Computed values

Crystal; Symmetry; System; Theory; Remark; Result; experiment
AsGa3InN3; Cm; -; PBEsol; -; V/N 14.9 Å^3/atom; -
Hf2O9Sr3Zr; P-3m1; -; PBE; doubtful; directionally averaged hole effective mass (harmonic mean) 1.206 m0; -
half-Heusler lithium zinc phosphide; -; biaxially strained by -1% in the (001) plane; HSE06@PBE; -; calculated min. direct gap 2.476 eV; -
AlCa2O6Ta; P4/mmm; -; SevenNet-l3i5+D3(BJ) (machine-learned potential); -; "C44 85.49 GPa; Poisson's ratio from the Hill-averaged bulk and shear moduli 0.263; polycrystalline longitudinal sound velocity 7.615 km s⁻¹; v_t (polycrystal) 4.316 km s⁻¹; Debye temperature Θ_D from the average sound velocity 630.2 K"; -
Al2InN4Y; Pmmm; -; optB88-vdW; -; calculated band gap 1.06 eV; -
HfO4Zr; P-4m2; biaxially strained by +1% in the (001) plane; PET-MAD-S 1.6 (machine-learned potential); -; V/N 11.4 Å^3/atom; -
Rb4Co2O5; C2/c; -; r2SCAN; -; magnetization M 0.00 Bohr magnetons per atom; -
Ge9Si6Sn; P3m1; uniaxial strain ε = -0.5% along [0001]; PBE; -; "cell parameter a 4.027 Å; unit-cell edge length c 26.31 Å; mass density 4.228 g/cc; average nearest-neighbor distance ⟨d_NN⟩ 2.445 Å; shortest Ge–neighbor distance in the first coordination shell 2.398 Å; maximum distance from Ge to its first-shell neighbors 2.567 Å"; -
Co2Cu; P-3m1; -; EAM (force field); -; bulk elastic modulus 151 GPa; -
aluminum; Fm-3m; -; PBE+D3(BJ); -; bulk elastic modulus 88 GPa; bulk modulus = 70 GPa (typical value)
AlB7N6P2; Pm; -; PBE+D3(BJ); -; density of states within about 0.4 eV of the Fermi energy 0.117 states/eV per atom; -
zinc sulfate; F-43m; 6 GPa; PBE; doubtful; directionally averaged hole effective mass (harmonic mean) 8.026 m0; -
sinoite (disilicon dinitride oxide); -; -; PBEsol; without LO-TO splitting; maximum zone-center phonon frequency (no LO-TO splitting) 1053 cm⁻¹; -
BC8 germanium; -; -; GFN1-xTB (tight binding); -; bulk elastic modulus 63 GPa; Ge (Fd-3m): bulk modulus = 77.2 GPa
Br2MoP2W; P-6m2; -; vdW-DF-cx; -; calculated band gap 0.00 eV; -
Co3MgO4; Pm; -; rigid-ion Morse (force field); -; bulk elastic modulus 117 GPa; -
Ta3W4; I4mm; -; MACE-MPA-0 (machine-learned potential); -; "C11 322.5 GPa; C12 202.8 GPa; C13 159.2 GPa; C33 376.6 GPa; C44 24.95 GPa"; -
CoIr2Ni5Si8; Pm; -; PBE; -; density of states within about 0.4 eV of the Fermi energy 0.324 states/eV per atom; -
Ni3Sn2Sb2; C2/m; -1% biaxial strain in the (100) plane; PBEsol; -; V/N 17.6 Å^3/atom; -
CoFe2Pt; I4/mmm; -; PBEsol; -; V/N 12.1 Å^3/atom; -
HgMn; P4/mmm; lattice parameters set to PdHg values; PBEsol; -; "polycrystalline longitudinal sound velocity 3.269 km s⁻¹; v_t (polycrystal) 1.613 km s⁻¹; Debye temperature Θ_D from the average sound velocity 209.4 K"; -
GaPSc; P-62m; -; PET-OMat-S (machine-learned potential); -; V/N 17.4 Å^3/atom; -
Br3LiNb; P6_3/mmc; -; SevenNet-l3i5 (machine-learned potential); doubtful: it relaxed to a cell whose proportions differ from the given one's by over 8%; C44 0.39 GPa; -
BaMnSb2; I4/mmm; -; r2SCAN; -; largest on-site spin moment 4.021 μ_B; ordered moment = 3.95 μB (for Mn, at 4 K, by neutron diffraction, on a single crystal)
wurtzite cadmium selenide; -; -; SevenNet-l3i5 (machine-learned potential); -; bulk elastic modulus 45 GPa; bulk modulus = 53 GPa
NaSb2; Fd-3m; -; PET-OMAD-S (machine-learned potential); -; V/N 29.2 Å^3/atom; -
Al2C2Cd3Sn3; P-6m2; 3 GPa; r2SCAN; -; density of states within about 0.2 eV of the Fermi energy 0.398 states/eV per atom; -
Br3LiPb; Pm-3m; -; SevenNet-l3i5 (machine-learned potential); -; bulk elastic modulus 17 GPa; -
CuTi; P4/nmm; biaxially strained by -3% in the (001) plane; LDA; -; "cell parameter a 2.951 Å; unit-cell edge length c 6.018 Å; mass density 7.059 g/cc; average nearest-neighbor distance ⟨d_NN⟩ 2.511 Å; shortest Cu–neighbor distance in the first coordination shell 2.454 Å; maximum distance from Cu to its first-shell neighbors 2.787 Å"; "unstrained CuTi (amorphous): density = 6.25 g/cm³; unstrained CuTi (γ, B11, P4/nmm): a = 3.107, c = 5.919 Å"
AlAsGaSb; R3m; -; PET-MAD-S 1.6 (machine-learned potential); -; bulk elastic modulus 59 GPa; -
Cl2NNa4P; P3m1; -; r2SCAN; -; density of states within about 0.2 eV of the Fermi energy 0.169 states/eV per atom; -
CoVO4; Cmmm; -; SevenNet-0 (machine-learned potential); -; V/N 10.2 Å^3/atom; -